Relaxed structures from a DFT study of interstitial Fe in ZnTe (F-43m)

They can include metastable forms and reference structures, such as a clean host or a free molecule. Learned potentials proposed many of the starting structures, and made any amorphous part.

A periodic cell (FeTe27Zn27, charge -4, net moment 4 μB), relaxed in DD-RSH-CAM:
55
Lattice="9.1221 0 -9.1221 0 9.1221 -9.1221 9.1221 9.1221 0" pbc="T T T"
Te 16.781 16.766 -16.916
Te 13.728 13.598 -16.747
Te 10.588 10.848 -16.625
Zn 9.113 6.161 -15.268
Zn 12.194 9.326 -15.161
Te 13.913 17.015 -14.316
Te 10.582 7.717 -13.697
Te 7.638 10.779 -13.735
Te 16.779 13.783 -13.682
Te 10.939 13.882 -13.729
Te 13.716 10.699 -13.501
Zn 13.596 13.191 -12.592
Zn 14.652 15.427 -12.35
Zn 8.952 9.114 -12.116
Zn 3.625 8.42 -11.886
Fe 12.213 15.128 -11.584
Zn 9.579 14.837 -11.385
Te 16.719 10.779 -10.825
Te 10.615 4.56 -10.703
Te 7.365 7.517 -10.749
Te 13.636 7.629 -10.71
Te 4.56 10.599 -10.675
Te 10.522 10.702 -10.696
Te 7.443 13.556 -10.524
Te 10.603 17.029 -10.282
Zn 11.119 13.352 -10.093
Te 13.661 14.02 -9.615
Zn 6.176 3.045 -9.192
Zn 8.993 6.084 -9.23
Zn 12.057 9.182 -9.231
Zn 9.01 0.337 -9.096
Zn 15.096 6.108 -9.135
Zn 5.886 8.975 -9.041
Zn 8.848 11.894 -8.958
Te 13.643 10.705 -7.777
Te 10.549 7.628 -7.744
Te 4.245 7.595 -7.555
Te 7.592 4.641 -7.529
Te 10.428 13.468 -7.494
Te 7.483 10.336 -7.415
Zn 6.338 0.298 -6.473
Zn 12.246 6.231 -6.31
Zn 6.031 6.364 -6.087
Zn 12.068 12.009 -6.066
Zn 6.177 12.132 -5.998
Zn 9.214 3.348 -5.923
Zn 9.189 8.987 -5.855
Te 4.49 4.58 -4.675
Te 10.878 10.367 -4.393
Te 7.777 7.331 -4.337
Zn 9.279 12.136 -3.317
Zn 5.969 3.076 -3.109
Zn 2.986 6.106 -3.129
Zn 6.209 9.018 -3.134
Zn 3.036 3.029 -0.061

A periodic cell (FeTe27Zn27, charge -3, net moment 3 μB), relaxed in DD-RSH-CAM:
55
Lattice="9.1221 0 -9.1221 0 9.1221 -9.1221 9.1221 9.1221 0" pbc="T T T"
Te 13.996 13.663 -17.124
Te 16.829 16.805 -16.808
Te 10.728 10.769 -16.719
Zn 12.295 9.283 -15.174
Zn 9.16 12.226 -15.157
Zn 12.623 14.846 -15.142
Zn 14.58 13.043 -14.611
Te 17.08 13.632 -13.945
Te 10.404 13.995 -13.78
Te 13.802 16.864 -13.777
Te 10.742 7.674 -13.723
Te 7.705 10.616 -13.662
Te 13.533 10.825 -13.54
Fe 12.863 13.512 -12.992
Zn 15.051 14.772 -12.567
Zn 15.188 9.31 -12.302
Zn 3.133 9.127 -12.247
Zn 6.127 12.125 -12.153
Zn 9.005 8.882 -12.135
Zn 11.495 12.013 -11.739
Te 7.445 7.278 -10.79
Te 13.764 7.675 -10.76
Te 10.708 4.557 -10.697
Te 16.751 10.75 -10.714
Te 7.738 13.599 -10.676
Te 4.651 10.542 -10.65
Te 10.669 16.828 -10.644
Te 13.588 13.769 -10.467
Te 10.328 10.232 -10.304
Zn 9.192 0.18 -9.153
Zn 6.284 9.009 -9.158
Zn 3.156 12.174 -9.217
Zn 15.176 12.216 -9.178
Zn 9.148 6.102 -9.144
Zn 3.011 6.196 -9.044
Zn 12.198 8.905 -9.029
Zn 8.935 12.017 -8.893
Te 13.7 10.619 -7.682
Te 10.677 13.622 -7.679
Te 7.596 4.538 -7.613
Te 4.587 7.659 -7.566
Te 10.815 7.317 -7.495
Te 7.42 10.566 -7.396
Zn 9.18 8.999 -6.271
Zn 0.203 6.184 -6.213
Zn 6.171 0.102 -6.143
Zn 6.108 6.092 -6.09
Zn 12.175 12.122 -6.116
Te 4.599 4.506 -4.585
Te 7.569 7.677 -4.582
Te 10.667 10.539 -4.647
Zn 0.121 3.038 -3.142
Zn 3.101 6.099 -3.086
Zn 9.043 6.23 -2.981
Zn 6.285 6.202 -0.241

A periodic cell (FeTe27Zn27, charge +4, net moment 4 μB), relaxed in DD-RSH-CAM:
55
Lattice="9.1221 0 -9.1221 0 9.1221 -9.1221 9.1221 9.1221 0" pbc="T T T"
Te 10.671 10.644 -16.705
Te 13.69 13.661 -16.724
Te 16.712 16.689 -16.715
Zn 9.125 6.099 -15.179
Zn 12.151 9.122 -15.167
Zn 15.199 12.176 -15.198
Te 10.633 7.584 -13.669
Te 13.683 10.625 -13.684
Te 10.588 13.641 -13.718
Te 16.723 13.66 -13.692
Te 13.713 16.773 -13.71
Te 7.599 10.645 -13.632
Zn 9.128 3.077 -12.159
Zn 6.18 6.109 -12.167
Zn 12.15 6.096 -12.153
Zn 9.136 9.123 -12.152
Zn 15.168 9.121 -12.152
Fe 12.153 15.213 -12.152
Zn 12.154 12.088 -12.15
Te 16.704 10.642 -10.673
Te 10.635 4.552 -10.638
Te 7.604 7.614 -10.617
Te 13.666 7.583 -10.637
Te 10.62 10.626 -10.619
Te 4.571 10.652 -10.61
Te 13.716 13.644 -10.587
Te 7.581 13.662 -10.613
Te 10.596 16.773 -10.591
Zn 12.157 3.08 -9.128
Zn 9.142 6.108 -9.14
Zn 15.176 6.101 -9.127
Zn 12.154 9.123 -9.135
Zn 6.08 9.152 -9.101
Zn 9.106 12.178 -9.104
Zn 8.995 0.14 -8.995
Zn 6.179 2.963 -9.006
Zn 3.016 6.109 -9.002
Te 7.592 4.61 -7.591
Te 4.564 7.613 -7.576
Te 10.62 7.611 -7.604
Te 7.592 10.634 -7.59
Te 13.634 10.643 -7.601
Te 10.614 13.661 -7.579
Zn 6.189 0.14 -6.187
Zn 9.008 2.966 -6.174
Zn 12.171 6.111 -6.174
Zn 3.026 3.078 -6.053
Zn 9.105 9.15 -6.078
Zn 6.044 6.108 -6.042
Te 7.58 7.611 -4.563
Te 10.613 10.649 -4.57
Te 4.545 4.554 -4.546
Zn 3.033 0.136 -3.028
Zn 6.053 3.081 -3.023
Zn 9.009 6.111 -3.011

A periodic cell (FeTe27Zn27, charge -4, net moment 2 μB), relaxed in DD-RSH-CAM:
55
Lattice="9.1221 0 -9.1221 0 9.1221 -9.1221 9.1221 9.1221 0" pbc="T T T"
Te 13.973 13.546 -16.869
Te 10.745 10.68 -16.766
Te 16.834 16.749 -16.804
Zn 9.098 12.061 -15.261
Zn 12.386 14.941 -15.22
Zn 14.032 13.149 -14.085
Te 16.863 13.503 -13.983
Te 10.308 13.805 -13.787
Te 13.764 16.875 -13.788
Te 10.687 7.606 -13.722
Te 13.759 10.507 -13.681
Te 7.638 10.585 -13.684
Fe 12.584 14.576 -12.641
Zn 15.166 14.902 -12.449
Zn 6.104 12.099 -12.172
Zn 12.163 12.138 -12.218
Zn 12.219 18.191 -12.232
Zn 9.11 9.032 -12.119
Te 7.537 7.414 -10.791
Te 10.699 4.546 -10.686
Te 13.734 7.61 -10.657
Te 4.595 10.561 -10.663
Te 16.813 10.668 -10.691
Te 7.636 13.614 -10.654
Te 10.721 16.658 -10.708
Te 10.639 10.572 -10.643
Te 13.747 13.75 -10.364
Zn 9.133 6.098 -9.168
Zn 0.127 9.134 -9.195
Zn 6.265 9.085 -9.181
Zn 3.166 12.201 -9.165
Zn 6.165 15.207 -9.187
Zn 12.116 9.045 -9.108
Zn 9.093 12.027 -9.08
Zn 15.238 12.066 -9.122
Zn 3.052 6.103 -9.024
Te 7.626 4.52 -7.646
Te 10.736 7.444 -7.568
Te 4.621 7.642 -7.62
Te 13.684 10.591 -7.636
Te 10.668 13.622 -7.634
Te 7.527 10.654 -7.54
Zn 9.162 9.108 -6.251
Zn 6.189 0.005 -6.194
Zn 0.078 6.071 -6.126
Zn 6.137 6.088 -6.136
Zn 3.108 9.144 -6.1
Zn 12.188 12.127 -6.093
Te 4.612 4.536 -4.594
Te 7.629 7.637 -4.618
Te 10.666 10.579 -4.6
Zn 3.096 6.096 -3.072
Zn 6.157 9.114 -3.051
Zn 9.17 12.215 -3.149
Zn 9.012 6.112 -3.022

A periodic cell (FeTe27Zn27, charge -4, net moment 4 μB), relaxed in DD-RSH-CAM with forces of up to 0.12 eV/Å left:
55
Lattice="9.1221 0 -9.1221 0 9.1221 -9.1221 9.1221 9.1221 0" pbc="T T T"
Te 14.136 13.411 -16.911
Te 10.72 10.694 -16.771
Te 16.852 16.766 -16.806
Zn 12.446 14.82 -15.268
Zn 12.209 9.18 -15.206
Zn 14.033 13.222 -14.082
Te 16.943 13.357 -14.114
Te 13.806 16.869 -13.817
Te 10.696 7.605 -13.704
Te 7.659 10.593 -13.703
Te 10.21 13.834 -13.729
Te 13.652 10.615 -13.634
Fe 12.548 14.686 -12.614
Zn 15.248 14.808 -12.517
Zn 15.223 9.202 -12.174
Zn 6.103 12.091 -12.171
Zn 12.079 12.237 -12.171
Zn 12.253 18.154 -12.248
Zn 9.117 9.047 -12.118
Te 7.556 7.382 -10.838
Te 10.71 4.522 -10.679
Te 13.728 7.611 -10.671
Te 4.592 10.536 -10.672
Te 16.816 10.685 -10.692
Te 10.746 16.586 -10.75
Te 10.621 10.603 -10.626
Te 7.579 13.601 -10.602
Te 13.707 13.787 -10.34
Zn 9.17 6.131 -9.181
Zn 6.283 9.048 -9.216
Zn 0.166 9.102 -9.246
Zn 3.202 12.205 -9.155
Zn 12.123 9.059 -9.118
Zn 15.246 12.1 -9.146
Zn 9.062 12.028 -9.034
Zn 3.017 6.095 -8.936
Te 7.62 4.567 -7.662
Te 13.708 10.599 -7.657
Te 10.801 7.41 -7.572
Te 4.61 7.674 -7.6
Te 10.635 13.61 -7.576
Te 7.525 10.583 -7.537
Zn 9.201 9.069 -6.27
Zn 6.205 0.028 -6.199
Zn 9.101 2.988 -6.145
Zn 0.055 6.091 -6.094
Zn 6.12 6.105 -6.11
Zn 12.183 12.092 -6.09
Te 4.614 4.521 -4.598
Te 7.578 7.7 -4.607
Te 10.688 10.536 -4.591
Zn 9.204 12.197 -3.175
Zn 3.096 6.066 -3.067
Zn 8.871 6.13 -2.982
Zn 6.148 6.124 -0.029

A periodic cell (FeTe27Zn27, charge -2, net moment 4 μB), relaxed in DD-RSH-CAM with forces of up to 0.13 eV/Å left:
55
Lattice="9.1221 0 -9.1221 0 9.1221 -9.1221 9.1221 9.1221 0" pbc="T T T"
Te 10.707 10.592 -16.813
Te 13.838 13.601 -16.826
Te 16.816 16.75 -16.796
Zn 12.319 15.046 -15.217
Zn 14.133 13.177 -14.152
Te 16.83 13.551 -13.876
Te 13.771 16.901 -13.809
Te 10.674 7.585 -13.713
Te 13.732 10.541 -13.713
Te 7.645 10.619 -13.689
Te 10.445 13.573 -13.693
Fe 12.639 14.672 -12.647
Zn 15.177 14.984 -12.374
Zn 9.113 9.045 -12.154
Zn 6.113 12.147 -12.164
Zn 12.216 12.063 -12.209
Te 7.533 7.466 -10.761
Te 10.813 16.568 -10.805
Te 10.68 4.54 -10.677
Te 13.72 7.59 -10.661
Te 16.824 10.603 -10.683
Te 4.616 10.598 -10.649
Te 10.625 10.572 -10.643
Te 7.625 13.651 -10.626
Te 13.685 13.533 -10.432
Zn 9.274 18.119 -9.272
Zn 9.16 6.124 -9.192
Zn 3.114 12.173 -9.155
Zn 6.219 2.91 -9.084
Zn 3.089 6.041 -9.052
Zn 6.26 9.128 -9.139
Zn 12.154 9.069 -9.124
Zn 9.088 12.042 -9.076
Zn 6.135 15.221 -9.142
Te 7.653 4.573 -7.644
Te 10.709 7.506 -7.576
Te 4.623 7.615 -7.64
Te 13.691 10.619 -7.638
Te 10.639 13.65 -7.622
Te 7.503 10.717 -7.516
Zn 6.209 0.058 -6.211
Zn 9.103 2.91 -6.218
Zn 9.125 9.155 -6.242
Zn 0.033 6.084 -6.115
Zn 6.115 6.088 -6.104
Zn 3.077 9.107 -6.113
Zn 12.174 12.15 -6.102
Te 4.601 4.536 -4.591
Te 7.638 7.625 -4.611
Te 10.653 10.604 -4.606
Zn 3.118 0.03 -3.114
Zn 3.08 6.074 -3.067
Zn 9.043 6.053 -3.073
Zn 9.159 12.18 -3.107
Zn 6.128 9.111 -3.048

A periodic cell (FeTe27Zn27, net moment 4 μB), relaxed in HSE06 with forces of up to 0.14 eV/Å left:
55
Lattice="9.1221 0 -9.1221 0 9.1221 -9.1221 9.1221 9.1221 0" pbc="T T T"
Te 10.609 10.669 -16.762
Te 16.685 16.823 -16.774
Te 13.582 13.694 -16.714
Zn 9.107 6.208 -15.226
Zn 12.122 9.156 -15.246
Zn 15.064 12.145 -15.172
Te 10.646 7.623 -13.693
Te 13.629 10.61 -13.661
Te 7.576 10.667 -13.727
Te 10.607 13.707 -13.732
Te 16.654 13.733 -13.704
Te 13.631 16.776 -13.743
Zn 12.172 6.116 -12.165
Zn 15.188 9.121 -12.152
Zn 9.093 9.155 -12.215
Zn 12.134 12.213 -12.204
Zn 18.206 12.22 -12.207
Zn 15.134 15.28 -12.198
Te 7.625 13.692 -10.759
Te 10.606 4.601 -10.683
Te 7.563 7.647 -10.693
Te 10.678 10.609 -10.708
Te 4.515 10.701 -10.699
Te 16.692 10.692 -10.687
Te 13.647 13.727 -10.688
Te 10.595 16.776 -10.706
Te 13.703 7.582 -10.635
Zn 9.164 12.143 -9.277
Zn 12.113 3.083 -9.151
Zn 9.082 6.13 -9.17
Zn 6.021 9.168 -9.194
Zn 18.214 9.186 -9.167
Zn 15.17 12.215 -9.166
Zn 12.137 15.278 -9.2
Zn 12.186 9.12 -9.149
Fe 6.1 15.159 -9.117
Te 4.522 7.645 -7.653
Te 7.552 10.672 -7.664
Zn 7.556 13.703 -7.66
Te 10.629 13.732 -7.682
Te 7.57 4.599 -7.645
Te 10.598 7.645 -7.649
Te 13.649 10.692 -7.644
Zn 9.086 3.075 -6.129
Zn 6.045 6.129 -6.133
Zn 12.091 6.132 -6.112
Zn 9.084 9.172 -6.13
Zn 15.169 9.185 -6.123
Zn 12.128 12.221 -6.131
Te 4.532 4.6 -4.608
Te 7.565 7.645 -4.616
Te 10.596 10.698 -4.619
Zn 6.062 3.08 -3.103
Zn 9.105 6.132 -3.126
Zn 12.121 9.183 -3.094

A periodic cell (FeTe27Zn27, charge +1, net moment 3 μB), relaxed in HSE06:
55
Lattice="9.1221 0 -9.1221 0 9.1221 -9.1221 9.1221 9.1221 0" pbc="T T T"
Te 10.637 10.64 -16.716
Te 13.659 13.676 -16.722
Te 16.725 16.74 -16.723
Zn 9.137 6.122 -15.169
Zn 15.129 12.142 -15.127
Te 10.654 7.589 -13.68
Te 7.607 10.644 -13.684
Te 13.673 10.598 -13.674
Te 10.638 13.674 -13.677
Te 16.721 13.68 -13.661
Te 13.682 16.726 -13.683
Zn 9.097 9.104 -12.184
Zn 12.178 12.178 -12.176
Zn 6.057 6.11 -12.142
Te 13.679 7.587 -10.656
Te 4.552 10.642 -10.65
Te 10.693 10.574 -10.695
Te 10.636 4.565 -10.637
Te 7.602 7.604 -10.636
Te 16.717 10.641 -10.639
Te 7.615 13.663 -10.623
Te 13.677 13.674 -10.638
Te 10.644 16.729 -10.644
Zn 9.237 12.081 -9.233
Zn 6.085 3.053 -9.118
Zn 3.045 6.105 -9.136
Zn 9.117 6.088 -9.114
Zn 15.167 6.124 -9.134
Zn 6.067 9.141 -9.133
Zn 12.185 9.104 -9.097
Te 7.601 4.559 -7.602
Te 4.565 7.6 -7.602
Te 10.635 7.606 -7.602
Te 13.681 10.645 -7.607
Te 7.612 10.683 -7.616
Fe 7.603 13.627 -7.614
Te 10.625 13.666 -7.617
Zn 6.06 0.025 -6.06
Zn 3.045 3.034 -6.066
Zn 9.119 3.054 -6.083
Zn 6.088 6.088 -6.086
Zn 12.143 6.111 -6.055
Zn 3.032 9.114 -6.105
Zn 9.133 9.142 -6.067
Te 4.565 4.563 -4.566
Te 7.601 7.601 -4.565
Te 10.65 10.642 -4.553
Zn 3.043 0.001 -3.041
Zn 0.021 3.025 -3.022
Zn 6.067 3.033 -3.045
Zn 3.04 6.06 -3.041
Zn 9.137 6.106 -3.042
Zn 6.106 9.114 -3.03
Zn 0.021 0.022 -0.02
Zn 3.021 3.023 -0.02

A periodic cell (FeTe27Zn27, net moment 2 μB), relaxed in DD-RSH-CAM with forces of up to 0.21 eV/Å left:
55
Lattice="9.1221 0 -9.1221 0 9.1221 -9.1221 9.1221 9.1221 0" pbc="T T T"
Te 10.607 10.669 -16.755
Te 16.704 16.814 -16.754
Te 13.594 13.683 -16.73
Zn 9.152 6.289 -15.184
Zn 12.128 9.159 -15.249
Zn 15.002 12.124 -15.152
Te 16.661 13.739 -13.761
Te 13.623 16.779 -13.752
Te 7.582 10.667 -13.731
Te 10.61 13.707 -13.729
Te 10.699 7.646 -13.639
Te 13.623 10.579 -13.627
Zn 9.088 9.157 -12.21
Zn 12.136 12.214 -12.204
Zn 18.202 12.224 -12.226
Zn 15.135 15.283 -12.222
Zn 12.211 6.112 -12.125
Zn 15.191 9.087 -12.127
Te 10.594 4.598 -10.689
Te 7.554 7.644 -10.691
Te 10.713 10.576 -10.717
Te 4.505 10.701 -10.707
Te 16.691 10.704 -10.695
Te 7.607 13.681 -10.746
Te 13.647 13.738 -10.688
Te 10.584 16.78 -10.711
Te 13.738 7.558 -10.601
Zn 9.187 12.121 -9.34
Zn 12.103 3.075 -9.157
Zn 9.081 6.13 -9.168
Zn 6.016 9.184 -9.197
Zn 18.208 9.191 -9.167
Zn 15.168 12.218 -9.167
Zn 12.114 15.283 -9.2
Zn 12.211 9.085 -9.148
Fe 6.123 15.141 -9.095
Te 4.524 7.643 -7.659
Te 7.547 10.721 -7.671
Zn 7.539 13.722 -7.682
Te 10.574 13.736 -7.676
Te 7.569 4.599 -7.646
Te 10.585 7.651 -7.644
Te 13.639 10.704 -7.645
Zn 9.088 3.082 -6.127
Zn 6.047 6.128 -6.133
Zn 12.097 6.12 -6.125
Zn 9.077 9.195 -6.136
Zn 15.166 9.19 -6.128
Zn 12.109 12.225 -6.133
Te 4.526 4.598 -4.619
Te 7.571 7.648 -4.628
Te 10.595 10.699 -4.619
Zn 6.056 3.071 -3.112
Zn 9.092 6.119 -3.118
Zn 12.116 9.176 -3.097

A periodic cell (FeTe27Zn27, net moment 4 μB), relaxed in DD-RSH-CAM with forces of up to 0.11 eV/Å left:
55
Lattice="9.1221 0 -9.1221 0 9.1221 -9.1221 9.1221 9.1221 0" pbc="T T T"
Te 10.611 10.666 -16.759
Te 16.707 16.871 -16.753
Te 13.54 13.672 -16.696
Zn 9.124 6.209 -15.209
Zn 12.127 9.154 -15.249
Zn 15.068 12.127 -15.161
Te 10.656 7.63 -13.683
Te 7.579 10.663 -13.726
Te 10.606 13.706 -13.734
Te 16.656 13.73 -13.698
Te 13.624 16.778 -13.744
Te 13.624 10.602 -13.649
Zn 12.173 6.106 -12.165
Zn 15.203 9.125 -12.156
Zn 9.09 9.153 -12.21
Zn 12.137 12.22 -12.201
Zn 18.205 12.223 -12.211
Zn 15.137 15.279 -12.202
Te 7.644 13.671 -10.802
Te 10.607 4.603 -10.687
Te 7.559 7.648 -10.692
Te 10.691 10.6 -10.713
Te 4.514 10.705 -10.7
Te 16.694 10.697 -10.689
Te 13.65 13.734 -10.685
Te 10.594 16.778 -10.712
Te 13.693 7.602 -10.644
Zn 9.176 12.124 -9.274
Zn 9.101 0.08 -9.18
Zn 12.096 3.073 -9.162
Zn 9.081 6.13 -9.173
Zn 6.022 9.171 -9.192
Zn 15.168 12.216 -9.167
Zn 12.132 15.277 -9.197
Zn 12.182 9.124 -9.134
Fe 6.101 15.156 -9.116
Te 4.523 7.646 -7.656
Te 10.594 7.646 -7.652
Te 7.554 10.661 -7.662
Te 10.635 13.728 -7.68
Te 7.569 4.601 -7.646
Te 13.647 10.697 -7.642
Zn 7.574 13.683 -7.643
Zn 6.034 0.079 -6.114
Zn 9.084 3.075 -6.13
Zn 6.041 6.129 -6.134
Zn 12.075 6.139 -6.109
Zn 9.081 9.172 -6.134
Zn 12.124 12.223 -6.132
Te 4.529 4.601 -4.607
Te 7.562 7.646 -4.62
Te 10.593 10.7 -4.622
Zn 6.052 3.07 -3.119
Zn 9.109 6.14 -3.142
Zn 12.118 9.186 -3.096
